Calculated properties

In the lab, unstrained ZrO2 (monoclinic, P21/c) shows a highest zone-centre phonon of 753 cm⁻¹ (powder, Raman spectroscopy). At the DFT-PBEsol level, ferroelectric orthorhombic ZrO2 (+0.5% biaxial strain in the (001) plane) (remark: without LO-TO splitting) shows a maximum zone-center phonon frequency (no LO-TO splitting) of 705 cm⁻¹.
Experimentally, Nb (Im-3m) has a volume of 18.07 Å³/atom (diffraction). According to GFN1-xTB (tight binding), ω-Nb (P6/mmm) has a volume of 19.9 Å3/atom.
When GaLiO2 (orthorhombic, Pna21) is measured, the band gap is 5.6 eV. At the PBE+D3(BJ) level, α-GaLiO2 (R-3m, rhombohedral) shows a computed lowest direct bandgap of 3.986 eV.
At the GFN1-xTB (tight binding) level, orthorhombic ordered W0.75Mo0.25S2 (Imm2, orthorhombic) (+2% biaxial strain in the (010) plane) shows a volume of 17.7 Å3/atom.